We ran rVV10 on ReMoS4 [Cm] and found that its volume is 18.5 Å³/atom.
We ran DFT (r2SCAN) on In2La6N [Fm-3m] and found that its volume is 30.4 Å³/atom.
We ran DFT (r2SCAN) on BaBeAsH [P3m1] and found that its volume is 18.5 Å³/atom.
We ran HSE06+D3 on SnCu2Cl6 [R3] and found that its volume is 24.2 Å³/atom.
We ran DFT (r2SCAN) on Al2CeGe2 [P-3m1] and found that its volume is 21.8 Å³/atom.
We ran MS-B86bl on MnHf4 [I4/m] and found that its volume is 19.4 Å³/atom.
We ran DFT-PBEsol on Ru3FeCa2Si2P2 [C2] and found that its volume is 15.6 Å³/atom.
We ran BEEF-vdW on TlO3Br [R3m] and found that its volume is 20.9 Å³/atom.
We ran DFT (r2SCAN) on ZrCu3NaTeSeS2 [Cm] and found that its volume is 22.4 Å³/atom.
When MnRu2Sn [Fm-3m] is calculated with DFT (r2SCAN) (remark: not the ground state), the volume is 14.9 Å³/atom.
When Zn3SSe2 [Cc] is calculated with DFT (r2SCAN), the volume is 21.6 Å³/atom.
When GaAlZn4Ag2Se8 [Amm2] is calculated with optPBE-vdW, the volume is 24.9 Å³/atom.
We ran r2SCAN+rVV10 on SnGe3Te4 [Amm2] and found that its volume is 28.4 Å³/atom.
When Ba3Sr2Nb4O15 [P3m1] is calculated with hybrid DFT (HSE06), the volume is 13.9 Å³/atom.
When Zn5Rh6B [Immm] is calculated with DFT (r2SCAN), the volume is 12.7 Å³/atom.
When Zr3HfO8 [Pm] is calculated with DFT (r2SCAN), the volume is 10.0 Å³/atom.
We ran PET-OMat-S (machine-learned potential) on GaCoMo4Se8 [F-43m] and found that its volume is 20.4 Å³/atom.
Measurements on GaTi3 (P63/mmc) find a volume of 16.54 Å³/atom (diffraction). When GaTi3 [Pmmn] is calculated with DFT-PBEsol, the volume is 15.8 Å³/atom.
When Ir3Ru [Pm-3m] is calculated with DFT (r2SCAN), the volume is 14.0 Å³/atom.
When SnAu3Mg2Sr3 [Amm2] is calculated with MACE-MPA-0 (machine-learned potential), the volume is 27.0 Å³/atom.
When Sc5Y2N7 [C2/m] is calculated with PET-MAD-S 1.6 (machine-learned potential), the volume is 12.3 Å³/atom.
We ran HISS on Ga4Ni2ScLu [Amm2] and found that its volume is 15.7 Å³/atom.
We ran r2SCAN+D3(BJ) on TaPdF6 [C2/m] and found that its volume is 14.8 Å³/atom.
When InRu3Sc2 [Cmmm] is calculated with PET-OMAD-S (machine-learned potential), the volume is 16.0 Å³/atom.